Computed values

When Ni3Cu3Sn2 in Amm2 (biaxially strained by +1.2% in the (100) plane) is calculated with PBE, the density of states within about 0.2 eV of the Fermi energy is 0.565 states/eV per atom, the elastic strain energy is 2.203 meV/atom and the average in-plane normal stress (+ tensile, − compressive) is 2.261 GPa.
We ran PBE on SnGe in P63mc and found that its elastic tensor component C44 is 24.51 GPa, its ν_VRH is 0.237, its empirically estimated Vickers hardness is 4.493 GPa, its longitudinal sound velocity vl (polycrystalline) is 4.027 km s⁻¹, its polycrystalline shear wave velocity is 2.363 km s⁻¹ and its Debye temperature ΘD from the average sound velocity is 251.5 K.
When LiAu7O4 in C2/m is calculated with PBE+D4, the orientationally averaged effective hole mass (harmonic average) is 0.249 m₀.
We ran r2SCAN on hcp Ir in P63/mmc and found that its density of states within about 0.2 eV of the Fermi energy is 1.092 states/eV per atom.
When Cs2Sn2Cl3Br3 in P4mm (under uniaxial strain of -0.8% in the [100] direction) is calculated with SevenNet-l3i5 (machine-learned potential), the mean atomic volume is 38.1 Å3/atom.
When Ni4AlAs3 in P-6m2 (-1% uniaxial strain along [0001]) is calculated with PBEsol, the density of states within about 0.2 eV of the Fermi energy is 0.539 states/eV per atom, the elastic strain energy is 0.734 meV/atom and the uniaxial stress (tension positive) is -1.746 GPa.
When B19 TiPt in Pmma is calculated with PET-OMAD-S (machine-learned potential), the ΔE relative to the CsCl-type structure is -188.2 meV/atom.
When HfS2 in Fd-3m is calculated with PBEsol, the mean atomic volume is 22.0 Å3/atom.
We ran r2SCAN on Sc5YN6 in P2/m (remark: doubtful: it includes the strain energy of another functional's geometry) and found that its enthalpy of formation is -2.12 eV atom⁻¹.
When Mg6S4SeTe in P3m1 is calculated with PBEsol, the bulk modulus B0 is 51 GPa.
We ran PET-OMat-S (machine-learned potential) on FeMnB in Ima2 (remark: without LO-TO splitting) and found that its ω_max(Γ) is 584 cm⁻¹.
When MgZn7S6Se2 in P3m1 (+1.5% biaxial strain in the (0001) plane) is calculated with r²SCAN+rVV10, the CBM effective mass is 0.18 m₀.
We ran PBEsol on Te in C2/m and found that its unit-cell edge length a is 7.528 Å, its b is 4.347 Å, its lattice parameter c is 5.726 Å, its calculated density is 6.784 g/cm3, its ⟨dNN⟩ is 3.101 Å and its conventional-cell β is 90.05 degrees. In experiments on Te (rhombic (as listed), metallic), the density is 6.25 g/cm³.
When GeSb2Se4 in R3m is calculated with r²SCAN+rVV10 (remark: doubtful: the gap is so narrow that the bands may be inverted), the CBM effective mass is 0.65 m₀.
We ran PBEsol on cubic caesium lead bromide in Pm-3m and found that its CBM effective mass is 0.19 m₀.
We ran PBE on CaZn2O3 in P3m1 and found that its orientationally averaged effective hole mass (harmonic average) is 1.085 m₀.
We ran PBEsol on a 2D slab of tantalum disulphide (+2.4% equibiaxial in-plane strain) and found that its density of states within about 0.2 eV of the Fermi energy is 0.769 states/eV per atom, its elastic strain energy is 17.60 meV/atom and its mean in-plane stress (σxx + σyy)/2 (negative in compression) is 3.611 N/m.
We ran PBEsol on L10 TiGa in P4/mmm (+1.6% biaxial strain in the (001) plane) and found that its wavenumber of the lowest-lying optical phonon at the Brillouin zone centre (negative if imaginary) is 199.8 cm⁻¹.
When cuprite red copper oxide (biaxially strained by +1.6% in the (110) plane) is calculated with rigid-ion Morse (force field) (remark: without LO-TO splitting), the ω_max(Γ) is 698 cm⁻¹. Experimentally, unstrained Cu2O (cuprite, Pn-3m) has a highest zone-centre phonon of 605 cm⁻¹ (single crystal, infrared reflectance with Kramers-Kronig transformation).
When LiHS in Pmc21 is calculated with HSE06@PBE, the calculated band gap is 4.62 eV.
We ran MACE-MPA-0 (machine-learned potential) on TaNb4N5 in Amm2 (ε_biax = +2.4% in the (010) plane, all other strains zero) and found that its elastic strain energy is 34.24 meV/atom and its average in-plane normal stress (+ tensile, − compressive) is 19.35 GPa.
When TaSiCSn in Pmm2 (at 5 gigapascals) is calculated with PBE, the calculated band gap is 0.00 eV.
We ran MACE-MPA-0 (machine-learned potential) on Cu2AgAl in Fm-3m and found that its wavenumber of the lowest-lying optical phonon at the Brillouin zone centre (negative if imaginary) is 133.0 cm⁻¹.
When CuInF4 in C2/m is calculated with PBE+D3(BJ) (remark: doubtful; without LO-TO splitting), the ω_max(Γ) is 420 cm⁻¹.
When Nb10Cr3Si in P63/mmc is calculated with PBE, the enthalpy of formation is 0.08 eV atom⁻¹.
We ran LDA on In4P2AsSb in P-42m and found that its bulk modulus B0 is 60 GPa.
We ran PBE0 on BST 50/50 in Amm2 and found that its calculated minimum direct band gap is 4.203 eV. Measurements on BaSrTi2O6 (alloy, Pm-3m) find a smallest direct gap of 3.96 eV (film, optical transmittance).
We ran WC on a 2D slab of tungsten(IV) telluride and found that its density of states within about 0.2 eV of the Fermi energy is 0.167 states/eV per atom.
When Al2TeSe in P-6m2 is calculated with LDA, the bulk modulus B0 is 30 GPa.
We ran LAK on SiC in P63/mmc and found that its density of states within about 0.2 eV of the Fermi energy is 0.062 states/eV per atom.
We ran MACE-MPA-0 (machine-learned potential) on titanium monosilicide in Cmmm and found that its wavenumber of the lowest-lying optical phonon at the Brillouin zone centre (negative if imaginary) is 147.8 cm⁻¹.
When InYO3 in P3m1 is calculated with revPBE, the calculated band gap is 1.81 eV. In experiments on InYO3 (P63cm), the band gap is 3.8 eV (powder, diffuse reflectance edge).